Simulation summary

Within r²SCAN, La2NiMn5O12 [Immm] is found to have a calculated electronic band gap of 0.00 eV. BaCoMnOS2 [P21/m] was studied in r²SCAN, where its calculated density equals 4.36 g/cm3, its E_hull (compound itself excluded from the hull) equals 3 meV/atom and its cohesive energy Ec equals 4.76 eV per atom. Within HSE06+D3, BiSeI [P3m1, #156] is found to have a magnetization M of 0.00 Bohr magnetons per atom. As measured, PtSb2 (Pa-3) has a formation enthalpy of -161 kJ/mol (at 298 K, by direct synthesis calorimetry). pyrite-type PtSb2 [Pa-3, #205] was studied in PBE, where its formation energy equals -0.47 eV per atom. MgFe2O3 [P-3m1, #164] was studied in HSE06, where its V/N equals 9.8 Å^3/atom. K3NiSbO5 [C2/m, #12] was studied in r²SCAN (remark: the magnetic order is undecided), where its magnetization M equals 0.20 Bohr magnetons per atom. Within HSE06, KNaSe [Pnma, #62] is found to have a calculated direct band gap of 2.99 eV, a calculated density of 2.76 g/cm3 and an E_hull (compound itself excluded from the hull) of -20 meV/atom. Within HSE06, CaBiBrCl [R-3m, #166] is found to have a calculated direct band gap of 1.08 eV. Rb3SbAs6 [R3, #146] was studied in HSE06, where its calculated electronic band gap equals 1.96 eV. Cs4CrP3 [I4/m, #87] was studied in r²SCAN+rVV10, where its magnetization M equals 0.25 Bohr magnetons per atom. Within r²SCAN+rVV10, NaPd4P2 [Cmmm] is found to have a calculated density of 7.81 g/cm3, an E_hull (compound itself excluded from the hull) of -1 meV/atom, a cohesive energy Ec of 4.26 eV per atom and a total DOS at the Fermi energy of 0.34 per eV per atom. TiVB4 [R-3m, #166] was studied in r²SCAN, where its formation energy equals -0.89 eV per atom. NaMn3Ru3P4 [P-6m2, #187] was studied in PBE, where its magnetization M equals 0.00 Bohr magnetons per atom. Within r²SCAN, Cs3FeS3 [R3m] is found to have a V/N of 37.3 Å^3/atom. Experiment gives MnRhSb (F-43m) a saturation moment per atom of 1.21 μB (C1_b half-Heusler). MnRhSb [F-43m] was studied in PBE, where its magnetization M equals 1.12 Bohr magnetons per atom. In the lab, TeO2 (alpha-TeO2 (paratellurite), P41212) shows a smallest direct gap of 3.79 eV (powder, diffuse reflectance spectroscopy). Within HSE06, TeO2 [P3_121, #152] is found to have a calculated direct band gap of 3.85 eV. Within r²SCAN, MgCr2Be3 [P6_3/mmc, #194] is found to have a bulk modulus B0 of 92 GPa. LuZn2GaO5 [P63/mmc] was studied in r²SCAN, where its formation energy equals -2.37 eV per atom. In experiments on MgAl2S4 (Pnma), the band gap is 4.14 eV (single crystal, 300 K, optical energy gap). MgAl2S4 [I-4, #82] was studied in GW (G0W0 from r²SCAN), where its calculated electronic band gap equals 5.35 eV. Within r²SCAN, Li2AuAs [F-43m, #216] is found to have a formation energy of -0.58 eV per atom. RbAu2Sb [P6_222, #180] was studied in HSE06, where its magnetization M equals 0.00 Bohr magnetons per atom. NaNi2F6 [Imm2, #44] was studied in r²SCAN+U, where its formation energy equals -2.26 eV per atom. YCo5 [Cmmm, #65] (transition: Curie) was studied in PBE linear response, where its θCW (linear response) equals 1478 K and its spin-wave bandwidth (linear response) equals 861 meV. Within r²SCAN+rVV10, Cs3As2Cl9 [P-3m1] is found to have a magnetization M of 0.00 Bohr magnetons per atom.